We ran r2SCAN on RbTiNbO5 in Pnma and found that its average volume per atom is 14.6 A^3/atom. We ran r2SCAN+rVV10 on EuAuSb in P63/mmc and found that its average volume per atom is 26.2 A^3/atom. In experiments on EuAuSb (P63/mmc), the volume is 26.70 Å³/atom (diffraction).